Simulation summary

We ran LAK on a neutral Tl vacancy in Tl2SiF6 [Fm-3m] (36-atom cell) and found that its computed width of the largest electronic gap close to EF is 4.855 eV and its computed HOMO-LUMO energy gap ΔEHL is 0.284 eV.
When a neutral Al-on-In antisite in In2AlGaP3As [Amm2] (32-atom cell) is calculated with LDA, the computed width of the largest electronic gap close to EF is 0.664 eV and the computed HOMO-LUMO energy gap ΔEHL is 0.664 eV.
We ran PBE0@PBE on Ge substituting for B (Ge_{B}) in beta-LuBO3 (substituted fraction x = 1/6) (remark: doubtful) and found that its computed width of the largest electronic gap close to EF is 2.783 eV.
We ran LDA on Ga substituting for Ti (Ga_{Ti}) in rutile TiO2 [P42/mnm] (substituted fraction x = 1/8) and found that its computed width of the largest electronic gap close to EF is 1.938 eV and its computed HOMO-LUMO energy gap ΔEHL is 0.000 eV. In the lab, undoped TiO2 (rutile, P42/mnm) shows a band gap of 3.06 eV.
We ran r2SCAN on 15R-ZnS and found that its computed width of the largest electronic gap close to EF is 2.740 eV and its computed HOMO-LUMO energy gap ΔEHL is 2.740 eV. As measured, ZnS (sphalerite, F-43m) has a band gap of 3.6 eV.
When ordered GaP0.4As0.6 [Cm] is calculated with rSCAN, the computed width of the largest electronic gap close to EF is 1.409 eV and the computed HOMO-LUMO energy gap ΔEHL is 1.409 eV. In experiments on GaP0.4As0.6 (alloy, F-43m), the band gap is 1.91 eV (300 K).
We ran HSE06@PBE on GaAl2N3 [Cm] and found that its computed width of the largest electronic gap close to EF is 4.628 eV and its computed HOMO-LUMO energy gap ΔEHL is 4.628 eV. Experimentally, GaAl2N3 (alloy, P63mc) has a band gap of 4.87 eV (film, optical transmittance and reflectance).
When a neutral F interstitial (F_{i}) in ordered Ga0.75Al0.25N [P3m1] (supercell of 32 atoms) is calculated with PBEsol, the computed width of the largest electronic gap close to EF is 2.168 eV and the computed HOMO-LUMO energy gap ΔEHL is 0.000 eV. Experiment gives Ga0.75Al0.25N (alloy) an optical gap of 4.2 eV (film, nanostructure, 10 K, approximate absorption edge, waveguide layer in GaN quantum dot heterostructure, photoluminescence excitation).
We ran GFN1-xTB (tight binding) on ordered Ge0.2Si0.8 [R3m] and found that its computed width of the largest electronic gap close to EF is 0.422 eV and its computed HOMO-LUMO energy gap ΔEHL is 0.422 eV. Experimentally, Ge0.2Si0.8 (alloy, amorphous) has an optical gap of 1.62 eV (film, hydrogenated (a-Si1-xGex:H), glow discharge).
We ran HSE06@PBE on a neutral Ga-on-Al antisite (Ga_{Al}) (site 2 of 2) in InGaAl2O6 [R3] (supercell of 40 atoms) and found that its computed width of the largest electronic gap close to EF is 4.529 eV and its computed HOMO-LUMO energy gap ΔEHL is 4.529 eV.
We ran HSE06@PBE on the neutral O vacancy (V_{O}) (site 1 of 4) in Sr2Zr7O16 [R-3] (supercell of 25 atoms) and found that its computed width of the largest electronic gap close to EF is 4.163 eV and its computed HOMO-LUMO energy gap ΔEHL is 1.480 eV.
We ran PBE+D3 on LiH2OBr [Cmcm] and found that its computed width of the largest electronic gap close to EF is 4.643 eV and its computed HOMO-LUMO energy gap ΔEHL is 4.643 eV.
We ran PBEsol on Mg8S6SeTe [Cm] and found that its computed width of the largest electronic gap close to EF is 1.756 eV and its computed HOMO-LUMO energy gap ΔEHL is 1.756 eV.
We ran HSE03 on LiNbO2 [P63/mmc] and found that its computed width of the largest electronic gap close to EF is 2.217 eV and its computed HOMO-LUMO energy gap ΔEHL is 2.217 eV.
We ran PBEsol on In substituting for Si (In_{Si}) (site 2 of 2) in ordered Ge1.5Si1.5N4 [C2] (substituted fraction x = 1/6) and found that its computed width of the largest electronic gap close to EF is 2.385 eV and its computed HOMO-LUMO energy gap ΔEHL is 0.000 eV.
When the neutral Rb vacancy (V_{Rb}) in RbF [P63/mmc] (supercell of 32 atoms) is calculated with PBE (remark: doubtful: the moment doesn't fit the electron count, so bands are partly filled on this k-mesh), the computed width of the largest electronic gap close to EF is 5.040 eV and the computed HOMO-LUMO energy gap ΔEHL is 0.000 eV. Measurements on undoped RbF (Fm-3m) find a band gap of 10.4 eV.
When Zn substituting for Cd in CdPbSSe [R3m] (1 in 7) is calculated with PBE, the computed width of the largest electronic gap close to EF is 0.642 eV and the computed HOMO-LUMO energy gap ΔEHL is 0.642 eV.
When CdHfO3 [R32] is calculated with HSE06@PBE, the computed width of the largest electronic gap close to EF is 3.764 eV and the computed HOMO-LUMO energy gap ΔEHL is 3.764 eV.
When a neutral Li interstitial (Li_{i}) in ordered Ge0.5Si0.5O2 [C2221] (supercell of 24 atoms) is calculated with PBEsol, the computed width of the largest electronic gap close to EF is 3.889 eV and the computed HOMO-LUMO energy gap ΔEHL is 0.000 eV.
We ran PBE0 on In5AlSb6 [Pmm2] (remark: doubtful: the step to a band edge, which was taken from another method's bands, may not hold here) and found that its computed width of the largest electronic gap close to EF is 1.348 eV and its computed HOMO-LUMO energy gap ΔEHL is 1.348 eV.
We ran PBE on N substituting for S (N_{S}) (next to 6 Ge) in a sheet of Sc2Ge2S5 (dopant: N, 5%) and found that its computed width of the largest electronic gap close to EF is 1.217 eV and its computed HOMO-LUMO energy gap ΔEHL is 0.000 eV.
When the neutral B vacancy (V_{B}) (3-fold site) in BaB2S4 [Cc] (supercell of 28 atoms) is calculated with PBEsol, the computed width of the largest electronic gap close to EF is 1.258 eV and the computed HOMO-LUMO energy gap ΔEHL is 0.347 eV.
We ran PBEsol on a neutral O interstitial in Cu2AlGaO4 [P-3m1] (32-atom cell) and found that its computed width of the largest electronic gap close to EF is 0.566 eV and its computed HOMO-LUMO energy gap ΔEHL is 0.000 eV. In the lab, undoped CuAl0.5Ga0.5O2 (alloy, R-3m) shows a band gap of 2.84 eV (optical absorption).
We ran r2SCAN on neutral rubidium on the potassium site in cubic ordered K₀.₅Rb₀.₅Au [Fm3̄m] (periodic cell with 32 atoms) and found that its computed width of the largest electronic gap close to EF is 0.240 eV and its computed HOMO-LUMO energy gap ΔEHL is 0.240 eV.
When Al4Te2SeS [Pm] is calculated with HSE06@PBE, the computed width of the largest electronic gap close to EF is 2.120 eV and the computed HOMO-LUMO energy gap ΔEHL is 2.120 eV.
We ran HSE06@PBE on a neutral P-on-As antisite (P_{As}) (site 3 of 3) in Ga8PAs6Sb [Pmm2] (supercell of 32 atoms) and found that its computed width of the largest electronic gap close to EF is 1.119 eV and its computed HOMO-LUMO energy gap ΔEHL is 1.119 eV.
We ran r2SCAN on Pb substituting for Cr in CuCrS2 [R3m] (1 in 7) and found that its computed width of the largest electronic gap close to EF is 0.340 eV and its computed HOMO-LUMO energy gap ΔEHL is 0.340 eV. In experiments on CuCrS2 (R3m), the band gap is 0.83 eV (nanostructure, UV-vis-NIR absorption).
When Sb substituting for Sn (Sb_{Sn}) in 2H-SnS2 [P-3m1] (substituted fraction x = 1/9) is calculated with PBEsol+D3(BJ) (remark: doubtful), the computed width of the largest electronic gap close to EF is 0.247 eV. As measured, undoped SnS2 (hexagonal, P-3m1) has a band gap of 2.3 eV.
We ran PBE0@PBE on GeS2 [P42/nmc] and found that its computed width of the largest electronic gap close to EF is 2.873 eV and its computed HOMO-LUMO energy gap ΔEHL is 2.873 eV. As measured, GeS2 (amorphous) has an optical gap of 3.15 eV.
When Te substituting for Se (Te_{Se}) (next to 3 In) in ordered In0.5Ga0.5Se [R3m] (substituted fraction x = 1/14) is calculated with HSE06, the computed width of the largest electronic gap close to EF is 1.039 eV and the computed HOMO-LUMO energy gap ΔEHL is 1.039 eV.
We ran PBE on the neutral Zn vacancy (V_{Zn}) (site 1 of 2) in Cd3HgZn2Se6 [P3m1] (supercell of 36 atoms) (remark: doubtful: the moment doesn't fit the electron count, so bands are partly filled on this k-mesh) and found that its computed width of the largest electronic gap close to EF is 0.270 eV and its computed HOMO-LUMO energy gap ΔEHL is 0.000 eV.
We ran PBE0@PBE on alpha-cristobalite SiO2 and found that its computed width of the largest electronic gap close to EF is 8.193 eV and its computed HOMO-LUMO energy gap ΔEHL is 8.193 eV. In the lab, SiO2 (α-quartz, P3121) shows a band gap of 8.9 eV.